Al<sub>2</sub>CuNi<sub>3</sub> (P3m1, trigonal), (11-20) in-plane biaxial strain of -2.4%
functional: MACE-MPA-0 (machine-learned potential)
atomic volume: 11.9 Å3/atom

Eu3Bi2 (R-3c)
functional: PBEsol
atomic volume: 41.0 Å3/atom

La3Cu2Sn4 (C2/m), -1% biaxial strain in the (100) plane
functional: HSE06
atomic volume: 26.2 Å3/atom

Al<sub>2</sub>In<sub>3</sub>P<sub>5</sub> (R3m, rhombohedral), (11-20) in-plane biaxial strain of -2%
functional: PET-OMat-S (machine-learned potential)
atomic volume: 23.5 Å3/atom

aluminum antimonide (R-3m, rhombohedral), at a pressure of 4 GPa
functional: PET-OMAD-S (machine-learned potential)
atomic volume: 21.0 Å3/atom
experimental value: AlSb (F-43m) at ambient pressure: volume = 28.86 Å³/atom (diffraction)

Ni2Nb2Si3Ge (P4mm)
functional: HSE06
atomic volume: 13.5 Å3/atom

Zr4TiS5 (C2/m)
functional: SevenNet-0 (machine-learned potential)
atomic volume: 19.2 Å3/atom

Pb<sub>5</sub>Se<sub>2</sub>S<sub>2</sub>Te (Immm, orthorhombic)
functional: PBEsol
atomic volume: 28.3 Å3/atom

RhSnTe (P21/c)
functional: PBEsol
atomic volume: 22.0 Å3/atom

Al<sub>5</sub>NiWTi (P2, monoclinic), [010] axis strained uniaxially by +3%
functional: PET-OMat-S (machine-learned potential)
atomic volume: 15.0 Å3/atom

Ni<sub>2</sub>GeS<sub>4</sub> (Fd-3m, cubic), (001) in-plane biaxial strain of +3%
functional: HSE06
remark: doubtful: the cells may differ in a second way, such as a distortion that only some of them made, so their differences needn't come from the stated change
atomic volume: 16.4 Å3/atom

Al<sub>3</sub>In<sub>4</sub>N<sub>2</sub>As<sub>5</sub> (R3m, rhombohedral)
functional: r²SCAN
atomic volume: 22.1 Å3/atom

Hg2Zn2S3Te (R3m)
functional: SOGGA
atomic volume: 23.9 Å3/atom

C<sub>8</sub>H<sub>6</sub>N<sub>2</sub>O<sub>2</sub>S<sub>4</sub> (P-1, triclinic)
functional: r2SCAN+rVV10
atomic volume: 12.0 Å3/atom
experimental value: volume = 12.81 Å³/atom (298 K, diffraction)

lead telluride (Pm-3m, cubic), at a pressure of 3 GPa
functional: r2SCAN+SOC
atomic volume: 29.6 Å3/atom
experimental value: PbTe (Fm-3m) at ambient pressure: volume = 33.60 Å³/atom (diffraction)

Pd<sub>4</sub>YBa (F-43m, cubic)
functional: r²SCAN
atomic volume: 20.1 Å3/atom